DFT results

Sc3Au2Zn2In2 (Cm) / vdW-DF3-opt2 / formation enthalpy: -0.54 eV/atom
Pt₂TaTe₆ (C2/m, no. 12) / PET-OMat-S (machine-learned potential) (remark: doubtful: it includes the strain energy of another functional's geometry) / formation enthalpy: -0.28 eV/atom
4H-tin disulfide (P6₃mc, no. 186), at 4 GPa / r2SCAN+rVV10 / median of the energy distribution of optical transitions: 5.704 eV
Ag4Co3IrTe8 (R-3m), -3% biaxial strain in the (0001) plane, other dimensions held / HSE06 / DOS near E_F (about ±0.4 eV): 0.193 states/eV per atom / strain energy E_s: 21.36 meV per atom / average in-plane normal stress (+ tensile, − compressive): -4.594 GPa
Cu4Al (P213), +2% biaxial strain in the (110) plane / r2SCAN / V/N: 12.5 A^3/atom
Hg₂Mg₃SSe₄ (R3m, no. 160) / HSE06 / computed bandgap: 1.06 eV
MgHfCo₂ (Fm3̄m, no. 225) / PBEsol / DOS near E_F (about ±0.2 eV): 0.370 states/eV per atom / Fermi-surface average of v_F: 3.391 10⁵ m/s / Voigt–Reuss–Hill shear modulus: 81.93 GPa / Young's modulus E in the Hill approximation: 208.6 GPa / c11: 254.7 GPa / c12: 102.7 GPa
BaAl₂TiO₆ (R3̄, no. 148) / PBEsol (remark: without LO-TO splitting) / highest phonon wavenumber at q = 0 (without LO–TO splitting): 655 1/cm
Nb₂Ru₅Al (Pmmm, no. 47) / r2SCAN / formation enthalpy: -0.30 eV/atom
phosphorus (P) (P4₂/mnm, no. 136) / MACE-MPA-0+D3(BJ) (machine-learned potential) (remark: doubtful: it relaxed to a cell whose proportions differ from the given one's by over 8%) / V/N: 16.2 A^3/atom; vs lab value: P (Cmce): volume = 19.03 Å³/atom (293 K, diffraction)
SrPdSn₂ (Cmcm, no. 63) / PET-OMat-S (machine-learned potential) / Voigt–Reuss–Hill shear modulus: 18.53 GPa / Young's modulus E in the Hill approximation: 49.64 GPa / isotropic Poisson ratio (VRH): 0.340 / longitudinal sound speed in the polycrystalline material: 3.396 km/s / polycrystalline transverse sound velocity: 1.673 km/s / Θ_D (elastic): 186.3 K
PtNi3 (I4/mmm) / r2SCAN / V/N: 11.9 A^3/atom
UCo₂Ge₂ (I4/mmm, no. 139), +2.4% biaxial strain in the (001) plane / OFR2 (remark: doubtful: the run may have ended in a false, metastable or unconverged electronic or spin state) / magnetic moment per atom: 0.05 μB per atom
Mg₂Sn₂PAs₃ (Cc, no. 9) / PBEsol / V/N: 26.9 A^3/atom
NiCo5Ge3 (P63/mcm) / PBEsol / volumetric mass density: 9.379 g/cm3 / average distance from each atom to its closest neighbor: 2.349 Å / lattice parameter a: 6.875 Å / unit-cell edge length c: 4.942 Å / average Ni-site bond length (14 nearest neighbors): 2.586 Å
SrSnS₃ (Pm3̄m, no. 221) / r2SCAN / V/N: 25.1 A^3/atom
Ga₄BNP₄ (R3m, no. 160) / PBEsol / V/N: 16.5 A^3/atom
LaOsAl₄ (Pmma, no. 51), +1.2% biaxial strain in the (010) plane / MACE-MPA-0 (machine-learned potential) / V/N: 19.5 A^3/atom
germania (GeO₂) (Ama2, no. 40) / HSE06 / computed minimum direct band gap: 5.776 eV / median of the energy distribution of optical transitions: 12.56 eV; vs lab value: GeO2 (rutile, P42/mnm): band gap = 4.6 eV (single crystal, spectroscopic ellipsometry)
SrPdP₂O₆ (R3, no. 146) / MACE-MPA-0 (machine-learned potential) (remark: doubtful: it relaxed to a cell whose proportions differ from the given one's by over 8%) / c11: 60.67 GPa / c12: 26.15 GPa / c13: 7.71 GPa / c33: 14.59 GPa / c44: 0.26 GPa
Mg₂NiAl (P6₃/mmc, no. 194), +1.5% uniaxial strain along [1-100], other dimensions held / MS-PBEl / DOS near E_F (about ±0.2 eV): 0.351 states/eV per atom
Co₂NiAl₅ (I4mm, no. 107) / r2SCAN / V/N: 12.3 A^3/atom
Ba₂Cu₂Cd₂Te₅ (P1, no. 1), at 1 GPa / r2SCAN / m_h* (harmonic average over directions): 0.415 m0
Sr₂Zn₄GeSi₃ (P4̄m2, no. 115) / HSE06 / computed bandgap: 0.00 eV
Sr₂Mn₄Si₃Ge (Amm2, no. 38), at 6 GPa / PBEsol / DOS near E_F (about ±0.2 eV): 0.621 states/eV per atom / spin polarization near E_F: -29.40 % / largest atomic spin magnetic moment: 1.907 μ_B
BaGe3O4 (P-62c), on the lattice of BaSn3O4 / PBEsol / m_e*: 0.41 m0
Fe₂Ir₄GaAl (P4/mmm, no. 123) / r2SCAN-L / DOS near E_F (about ±0.2 eV): 0.667 states/eV per atom / spin polarization near E_F: -76.00 % / largest atomic spin magnetic moment: 3.206 μ_B
Ba2CdSb2 (Cmc21) / PBEsol / computed bandgap: 0.47 eV
Sc₅Pt₄Sn (P4/mmm, no. 123), +0.8% uniaxial strain along [100] / PBEsol / computed bandgap: 0.00 eV
RuGaCl₆ (R3̄, no. 148), +3% biaxial strain in the (0001) plane, other dimensions held / CHGNet 0.3.0 (machine-learned potential) / strain energy E_s: 2.980 meV per atom / average in-plane normal stress (+ tensile, − compressive): 0.691 GPa
Hf₈Ru₃Pt (P4/mmm, no. 123) / r2SCAN / compression modulus: 157 GPa
Ti7Fe4Co2 (C2/m) / PBEsol / DOS near E_F (about ±0.4 eV): 1.222 states/eV per atom / spin polarization near E_F: -12.73 % / largest atomic spin magnetic moment: 1.073 μ_B